Calculated properties

compound, space group, system, functional, remark, result, expt.
Cs2Ac2SeS3, Pm, -, r²SCAN, -, highest zone-centre vibration of the computed cell 230.2 cm⁻¹; energy of mixing from CsAcS2 and CsAcSe2 in the R-3m structure 3.262 meV/atom, -
RbBTiO4, F-43m, -, GGA-PBEsol, without LO-TO splitting, top optical phonon 1041 cm-1, -
rutile-type ruthenium dioxide, -, "[100], [001] shear strain component = +3.38%", GGA-PBEsol, -, "density of states within about 0.2 eV of the Fermi level 0.584 states/eV per atom; Drude plasma energy (mean over directions) 3.676 eV; resistivity times mean free path, ρλ (mean over directions) 11.55 10⁻¹⁶ Ω m²; energy relative to the unstrained cell 4.214 meV/atom; shear stress 3.901 GPa", "unstrained RuO2 (P42/mnm): plasma energy 5.22 eV (Drude term of Drude-Lorentz fit, bulk)"
WZ aluminum arsenide, -, at p = 1 GPa, PET-OMat-S+D3(BJ) (machine-learned potential), -, mean lattice thermal conductivity at 300 K 62.29 W/(m K); lattice thermal conductivity across the c axis at 300 K 60.84 W/(m K); lattice thermal conductivity along the c axis at 300 K 65.19 W/(m K); mean lattice thermal conductivity at 300 K with a single isotope of each element 62.29 W/(m K), "AlAs (F-43m) at ambient pressure: thermal conductivity 91 W/(m K) (300 K, handbook value); AlAs (zincblende, F-43m) at ambient pressure: thermal conductivity 0.8 W/(cm K), thermal conductivity 0.91 W/(cm K) (300 K)"
BaZnOTe, P63mc, -, evGW0@r²SCAN, -, calculated smallest direct gap 3.470 eV, -
CaCdCu, P4/nmm, -, AM05, doubtful: it includes the strain energy of another functional's geometry, energy of formation -0.10 eV/atom, -
Mo3WN2, Pmm2, -, RPA@r²SCAN, -, energy of formation -0.27 eV/atom, -
Ti2Si, I4/mcm, -, r²SCAN+D3(BJ)+SOC, -, energy of formation -0.76 eV/atom, -
SnPbGe3Si3, Pm, biaxially strained by +1.6% in the (001) plane, WC, -, "energy relative to the unstrained cell 4.522 meV/atom; mean in-plane stress, positive in tension 1.873 GPa", -
TaCu3, Pm-3m, -, HSE12, without LO-TO splitting, top optical phonon 147 cm-1, -
AgIn2PSe2, I-4m2, biaxially strained by -1% in the (001) plane, GGA-PBEsol, without LO-TO splitting, top optical phonon 311 cm-1, -
CdGeAsSb, Cc, "+2% biaxial strain in the (100) plane, other dimensions held", r²SCAN, -, "energy relative to the unstrained cell 8.725 meV/atom; mean in-plane stress, positive in tension 2.357 GPa", -
SrPdH2, R-3m, -, r²SCAN, -, energy of formation -0.55 eV/atom, -
CoPdO2, R-3m, on the lattice of RhPdO2, r²SCAN, -, resistivity from phonons at 300 K (in the basal plane) 11.66 μΩ cm; resistivity from phonons at 300 K (along c) 1032 μΩ cm; electron-phonon coupling constant λ 0.137; electrons' mean free path at 300 K 15.36 nm, "unstrained CoPdO2 (R-3m): resistivity 1070 μΩ cm (single crystal, along c, 300 K); unstrained CoPdO2 (R-3m): resistivity 3.65 μΩ cm (in the basal plane, 300 K, four top contacts)"
Cu3SbTe4, C2/m, -, HSE12, -, density of states within about 0.4 eV of the Fermi level 0.305 states/eV per atom; highest zone-centre vibration of the computed cell 212.1 cm⁻¹, -
Sr3Ag2Zn, P2/m, -, GGA-PBEsol, -, volume 28.2 Å³/atom, -
Ti2GeSi, Amm2, -, PET-OMat-S (machine-learned potential), -, volume 17.6 Å³/atom, -
Cs2AuInH6, Cm, -, HSE, -, energy of formation -0.15 eV/atom, -
Ga6Se5S, P3m1, at 6 GPa, r²SCAN+D3(BJ), without LO-TO splitting, top optical phonon 355 cm-1, -
Li3PSe3S, Cm, -, GGA-PBEsol, -, lowest optical phonon at the zone centre (negative if imaginary) 51.61 cm⁻¹; mean electronic relative permittivity 5.181; long-wavelength refractive index (mean over directions) 2.276, -
RbKZn2As2, P-3m1, -, revTPSS, -, mean electron mass 0.06 m_e, -
YNbO4 (yttrium niobate), F-43m, -, WC, without LO-TO splitting, top optical phonon 961 cm-1, "YNbO4 (M fergusonite (monoclinic), C2/c): highest zone-centre phonon 832 cm⁻¹ (Raman-active modes only, Raman spectroscopy)"
Sb4O4SeS, Pm, -, r²SCAN+D3(BJ), -, volume 22.1 Å³/atom, -
Ba2Mg3Ge, R-3m, -, AM05, -, density of states within about 0.2 eV of the Fermi level 0.713 states/eV per atom, -
La2TeSeHF, Imm2, -, r²SCAN+rVV10, -, calculated band gap 1.57 eV, -
CdZnTe2, Pmc2_1, -, PET-OMat-S (machine-learned potential), -, volume 32.8 Å³/atom, -
Ti3Pb, P6_3/mmc, -, MACE-MPA-0 (machine-learned potential), -, volume 18.6 Å³/atom, -
GaAl6Sb7, R3m, -, PET-OMat-S (machine-learned potential), without LO-TO splitting, top optical phonon 319 cm-1, -
In2AlPSb2, I-4m2, -, PET-OMAD-S (machine-learned potential), -, volume 29.5 Å³/atom, -
CsNaPdH2, I4mm, biaxially strained by +1.5% in the (001) plane, r²SCAN, -, lattice constant a 3.998 Å; lattice constant c 14.41 Å; density 3.812 g/cm³; mean distance to the nearest neighbour 2.172 Å; shortest distance from H to its first shell of neighbours 1.659 Å; longest distance from H to its first shell of neighbours 1.686 Å, -
HgIn4As4S, R3m, -, r²SCAN, -, density 5.862 g/cm³; mean distance to the nearest neighbour 2.594 Å; lattice constant a 4.305 Å; lattice constant c 52.51 Å; mean distance from the In site to its 4 nearest neighbours 2.629 Å, -
antiperovskite Sr3SnO, -, -, optPBE-vdW, without LO-TO splitting, top optical phonon 248 cm-1, -